When a (010)-oriented calcium zirconate surface [Cmcm] (d_slab = 5.2 Å) is calculated with HSE06, the calculated smallest valence-to-conduction band gap at the same k-point is 2.801 eV.
We ran vdW-DF2 on delafossite copper gallium oxide [R3̄m] and found that its calculated smallest valence-to-conduction band gap at the same k-point is 1.873 eV. Experimentally, CuGaO2 (Pna21) has an optical gap of 1.47 eV (at an unstated temperature, by diffuse reflectance, on a powder).